Sb2SeTe2, atomically thin sheet, +1% uniaxial strain along the shortest lattice vector | LDA | calculated bandgap: 0.55 eV
Sr2ZrTiO6 (Pmm2) | HSE | calculated bandgap: 4.05 eV
Co5Ir3 (#35) | GGA-PBEsol | calculated bandgap: 0.00 eV
ordered CdSe0.5Te0.5 (#164) | HSE | calculated bandgap: 0.00 eV
CdCl2-type nickelous chloride (#166) | r²SCAN | calculated bandgap: 2.21 eV; vs experimental value: band gap 4.7 eV (single crystal, 100 K, photoconductivity)
AlAs3Ga2 (#44) | WC | calculated bandgap: 0.76 eV
triiron silicide (#223), in the unit cell of V3Si | GGA-PBEsol | calculated bandgap: 0.00 eV; vs experimental value: unstrained Fe3Si (Fm-3m): band gap 0 eV (metallic, no gap)
yttrium orthoniobate (#65) | HSE06@PBE | calculated bandgap: 4.31 eV; vs experimental value: YNbO4 (C2/c): optical gap 4.4 eV (luminescence excitation spectrum)
As2Nb3P2Ta (#25), under biaxial strain of -3.6% in the (001) plane | r²SCAN | calculated bandgap: 0.00 eV
Hf3S4Se2, atomically thin sheet, strained -1.5% along both in-plane axes | GGA-PBEsol | calculated bandgap: 0.72 eV
ordered Cd0.5Zn0.5S (#156), under biaxial strain of -1% in the (11-20) plane | r²SCAN | calculated bandgap: 1.96 eV
AlGaInN3 (#156), under biaxial strain of +1.5% in the (0001) plane | HSE06@PBE | calculated bandgap: 1.64 eV
MgZnO2 (P4/mmm), +1.5% biaxial strain in the (001) plane | PW91 | calculated bandgap: 1.51 eV; vs experimental value: Mg0.5Zn0.5O (alloy): band gap 4.5 eV (film, metastable solid solution)
Cs2I6LiSb (#225), under biaxial strain of +1.5% in the (001) plane | r²SCAN | calculated bandgap: 1.96 eV
AsMnSbV (#156), P = 6 GPa | GGA-PBE | calculated bandgap: 0.00 eV
tetragonal PbTiO3 (P4mm), +1.6% biaxial strain in the (001) plane, other dimensions held | PW91 | calculated bandgap: 1.76 eV
MoPtTe4 (#10), P = 1 GPa | GGA-PBEsol | calculated bandgap: 0.00 eV
MoN2Zr (#164), under biaxial strain of +3% in the (11-20) plane | GGA-PBEsol | calculated bandgap: 0.00 eV
CdSSeZn (#160) | PBE0 | calculated bandgap: 2.45 eV; vs experimental value: Cd0.5Zn0.5S0.5Se0.5 (wurtzite, P63mc): band gap 2.43 eV (film, 300 K, optical transmission)
Bi2K4Zn (#20) | GGA-PBEsol | calculated bandgap: 0.49 eV
NaAlNBr (R3m), at 1 GPa | r²SCAN | calculated bandgap: 0.00 eV
orthorhombic tridymite (SiO2) (C2221) | GGA-PBE | calculated bandgap: 5.52 eV; vs experimental value: SiO2 (quartz, P3121): band gap 9.0 eV (approximate)
TiTaVSi6 (P2), +3% uniaxial strain along [010] | r²SCAN | calculated bandgap: 0.00 eV
AlAsGa2N4 (#6) | revTPSS | calculated bandgap: 0.00 eV